crystal  space group  method  volume [Å³ per atom]  experimental value
tetragonal Ag2Sb2Te3Se  I4/mmm  PBEsol  25.9  -
SrCa3Pb2Ti2O12  P-4  PBEsol  12.6  -
rock-salt RbH  Fm-3m  MACE-MPA-0+D3(BJ) (machine-learned potential)  25.9  volume = 27.50 Å³/atom (diffraction)
triclinic Ag4Ga4S6TeSe  P1  PET-OMat-S (machine-learned potential)  23.6  -
rhombohedral In8SbP3As4  R3m  PET-OMAD-S (machine-learned potential)  27.9  -
rock-salt HfN  Fm-3m  SevenNet-l3i5 (machine-learned potential)  11.7  volume = 11.53 Å³/atom (diffraction)
rhombohedral AlP  R-3m  revTPSS  21.2  -
cubic CsRbKCrF6  F-43m  PBEsol  17.4  -
trigonal GaAlNAs  P3m1  PBE  17.1  -
RuAl  P213  PET-OMat-S (machine-learned potential)  14.1  RuAl (Pm-3m): volume = 13.39 Å³/atom (diffraction)
CaPbHfTiO6  Pm  MACE-MPA-0 (machine-learned potential)  13.5  -
Mn2Fe2Ni7Pt5  I-42m  PET-OMat-S (machine-learned potential)  12.9  -
cubic KH  Fm-3m  PBEsol+D3  21.6  volume = 23.15 Å³/atom (diffraction)
tetragonal CaLa  P4/mmm  PBE  39.3  -
cubic Ti4CN3  Pm-3m  PBEsol  9.4  -
TiO2-II  Pbcn  Buckingham (force field)  10.0  TiO2 (P42/mnm): volume = 10.40 Å³/atom (diffraction)